First-principles data

According to HSE06+D3(BJ), tetragonal GeO2 (uniaxial strain ∥ [100]: +1%) has a calculated lowest direct bandgap of 3.516 eV. In experiments on unstrained GeO2 (rutile, P42/mnm), the band gap is 4.6 eV.
At the PBEsol+D3 level, β-Si3N4 shows a calculated lowest direct bandgap of 4.259 eV. As measured, Si3N4 (cubic spinel, Fd-3m) has a band gap of 4.8 eV (powder, soft X-ray absorption and emission spectroscopy).